We ran r²SCAN on Mn4Co5Ga in P4/mmm and found that its shear modulus μ is 111 GPa and its Young's modulus is 279 GPa.
We ran r²SCAN+rVV10 on the (11-1) surface of Cd2Zn2Te3Se in C2 and found that its specific surface energy is 0.42 J/m2.
We ran r²SCANh on rock-salt nickel(II) oxide and found that its computed smallest direct gap is 4.38 eV, its ρ is 6.88 g/cm3 and its decomposition energy ΔEd (compound minus competing phases) is -117 meV per atom. Experiment gives it a density of 6.67 g/cm³ (bunsenite). Experiment gives NiO (R-3m) a band gap of 4.0 eV (powder, O K-edge x-ray emission and absorption).
When RbLiSe in P4/nmm is calculated with r²SCAN, the bulk modulus B0 is 24 GPa.
When the (110) surface plane of cobalt metaphosphate in C2/c is calculated with r²SCAN+U+rVV10, the specific surface energy is 1.00 J/m2.
We ran GGA-PBEsol on the (321) surface plane of FeSi-type rhenium monosilicide and found that its specific surface energy is 2.82 J/m2.
When Mg2ScSbO6 in R3 is calculated with HSE, the computed Eg is 5.68 eV.
We ran r²SCAN+rVV10 on BeCdSi2P4 in I-42m and found that its shear modulus μ is 56 GPa and its Young's modulus is 140 GPa.
We ran r²SCAN+rVV10 on CrTeSe in P3m1 and found that its ΔEf is -0.52 eV atom⁻¹.
When CuCd2InSe4 in Cm is calculated with r²SCAN+rVV10, the ρ is 5.69 g/cm3, the decomposition energy ΔEd (compound minus competing phases) is 28 meV per atom, the cohesion energy is 3.13 eV atom⁻¹ and the density of states at the Fermi level is 0.01 per eV per atom.
We ran RPBE on the (103) surface of YRh2Ge2 in I4/mmm (slab: large) and found that its DFT (RPBE) adsorption energy for O* is -1.037 eV.
When Si_i in CaF2-type cobalt disilicide is calculated with r²SCAN (remark: with one Co atom pushed out of its site, with the framework broken), the Si binding energy (one added atom) is -1.43 eV.
We ran r²SCAN on Zr15GeO32 in P1 and found that its computed Eg is 4.16 eV.
We ran r²SCAN on chromium(II) orthosilicate in Fddd and found that its ρ is 4.27 g/cm3, its decomposition energy ΔEd (compound minus competing phases) is 110 meV per atom and its cohesion energy is 5.61 eV atom⁻¹.
When BaAuGa in P2_13 is calculated with r²SCAN+rVV10, the bulk modulus B0 is 55 GPa.
When La4Pt3Te in P6_3/mmc is calculated with r²SCAN+rVV10 (remark: with spin-orbit coupling), the decomposition energy ΔEd (compound minus competing phases) is 46 meV per atom.
When half-Heusler MnCoSb in F-43m is calculated with r²SCAN (remark: another defect is cheaper), the lowest E_f (antisite pair) is 0.76 eV.
When the (013) surface plane of HfVW in Imma is calculated with r²SCAN, the E_vac − EF is 3.94 eV.
When the (210) surface plane of half-Heusler LiGaSn is calculated with r²SCAN+rVV10, the specific surface energy is 0.95 J/m2.
We ran r²SCAN on the (105) surface of La4Mg in I4/mmm and found that its specific surface energy is 0.75 J/m2.
We ran r²SCAN on neutral V_O in PbAu3O6 in C2/m and found that its M_tot(with vacancy) − M_tot(pristine) is -1.92 μ_B.
We ran r²SCAN on the (110) surface plane of YCu4Au8 in I4/mmm and found that its adsorption energy E_ads of F at the r2SCAN level is -0.105 eV.
We ran r²SCAN+rVV10 on the (001) surface plane of disodium cyanamide in C2/m and found that its specific surface energy is 0.49 J/m2.
We ran r²SCAN0 on Ba24Sr7MgO32 in R3m and found that its ΔEf is -2.75 eV atom⁻¹.